Simulation summary

GGA-PBE predicts that the (010) surface of β-gallium sesquiselenide (Cc, #9) (film thickness 6.0 Å) has a theoretical smallest direct gap of 1.603 eV. In the lab, bulk Ga2Se3 (Cc) shows a band gap of 2.28 eV (optical absorption edge).

LDA gives a Ga_In center in Al1 In1 O3 (R3c, #161) (1 out of 8) a lattice constant a of 5.071 Å, a lattice constant c of 13.20 Å, a mean distance from the doped site to its 6 nearest neighbours of 2.029 Å and a change in volume per atom of -1.066 %.

WC gives Cd4 S3 Te3 Zn2 (C2, #5) (remark: doubtful: it includes the strain energy of another functional's geometry) an energy of mixing from Cd2ZnTe3 and Cd2ZnS3 in the C2 structure of 43.38 meV/atom.

GGA-PBEsol gives As3 Ga5 In1 P3 (Cm, #8) a formation energy of -0.3 eV per atom.

GGA-PBEsol gives C2 N1 Zr3 (P6_322, #182) a formation energy of -1.1 eV per atom.

GGA-PBE predicts that a neutral V_O center in hexagonal GdH3O3 (calculated in a cell of 28 atoms) has a mean outward shift of the defect site's first shell of neighbours of -1.007 Å and a largest shift of a host atom of 1.007 Å.

r2SCAN+D3(BJ) gives a neutral V_Zn center (site 1 of 3) in ordered Mg0.5Zn0.5O (P3m1, #156) (48-atom supercell, elemental reference states) (remark: doubtful: it includes the strain energy of another functional's geometry) a formation energy of 6.1 eV.

GGA-PBEsol predicts that a neutral V_As center (site 8 of 10) in ordered In0.1Ga0.1Al0.8As (P1, #1) (calculated in a cell of 40 atoms) (remark: doubtful) has a net spin moment of the cell of 0.311 μB and a largest spin moment on one atom of 0.023 μB.

GGA-PBEsol predicts that ordered SrAl0.25Ga0.75SiH (P3m1, #156) (remark: doubtful: the gap is so narrow that the bands may be inverted) has a hole mass (harmonic mean over directions) of 0.576 m_e.

GGA-PBEsol predicts that defect chalcopyrite mercury selenogallate has a theoretical widest gap near the Fermi level of 0.940 eV and a theoretical gap between filled and empty levels of 0.940 eV. When it is measured, the band gap is 1.95 eV (defect chalcopyrite, 298 K).

GGA-PBEsol gives the (11-20) surface of Co1 O1 Pt1 Se1 (R3m, #160) (film thickness 4.6 Å) a density of states within about 0.2 eV of the Fermi level of 0.931 states/eV per atom.

GGA-PBEsol gives P substituting for Sn in SnSi3C4 (P-43m) (1 in 4) (remark: doubtful) a net spin moment of the cell of 0.373 μB and a largest spin moment on one atom of 0.008 μB.

r²SCAN gives a P_O center (next to 1 W) in ordered W0.5Mo0.5O3 (P4cc, #103) (1 out of 24) a substitution energy of 5.8 eV.

SevenNet-l3i5 (machine-learned potential) predicts that Ca2 O6 Ru1 Ti1 (P4/mmm, #123) has a formation energy of -2.4 eV per atom.

r2SCAN+rVV10 predicts that a two-dimensional crystal of 1T-hafnium(IV) sulfide (P-3m1, #164) (thickness of 2 layers) has a theoretical band gap of 1.5 eV. In the lab, bulk HfS2 (1T octahedral layered, P-3m1) shows a band gap of 1.96 eV.

GGA-PBEsol predicts that the (001) surface of Co1 Cu3 (C2/c, #15) (film thickness 3.5 Å) has a magnetic moment of 0.5 μB per atom.

vdW-DF-cx predicts that the (010) surface of ordered W0.75Mo0.25Si2 (Cmmm, #65) (film thickness 7.9 Å) (remark: doubtful: it includes the strain energy of another functional's geometry) has a surface energy of 2.8 J/m².

GGA-PBEsol predicts that the (110) surface of Cr1 Hf1 N3 Ti1 (I4mm, #107) (film thickness 4.3 Å) has a density of states within about 0.2 eV of the Fermi level of 0.391 states/eV per atom, a spin polarisation near the Fermi level of -12.85 % and a largest spin moment on one atom of 1.448 μB.

GGA-PBEsol predicts that ordered Sn0.5Ge0.5 (P6_3mc, #186) has a density of states within about 0.4 eV of the Fermi level of 0.086 states/eV per atom.

PBE+D3(BJ) predicts that a two-dimensional crystal of Nb1 S4 W1 (Pmma, #51) (1 ML) has a work function of 5.9 eV.

PBE+D3(BJ) predicts that ordered In0.25Ga0.75Se0.625S0.375 (P3m1, #156) has a formation energy of -0.6 eV per atom.

GGA-PBE predicts that the (10-10) surface of Co1 Ni1 Te4 (P-3m1, #164) (film thickness 13.3 Å) has a surface energy of 0.5 J/m².

GGA-PBEsol gives a neutral Al-on-In antisite in InGaAl2O6 (R3) (40-atom cell) a theoretical widest gap near the Fermi level of 3.280 eV and a theoretical gap between filled and empty levels of 3.280 eV.

GGA-PBE predicts that orthorhombic barium dichloride (Pnma, #62) has a lattice constant a of 7.965 Å, a lattice constant b of 4.810 Å and a lattice constant c of 9.535 Å. Measurements on BaCl2 (Pnma) find a = 7.865, b = 4.731, c = 9.421 Å (quoted from Brackett et al., on the paper's own axes).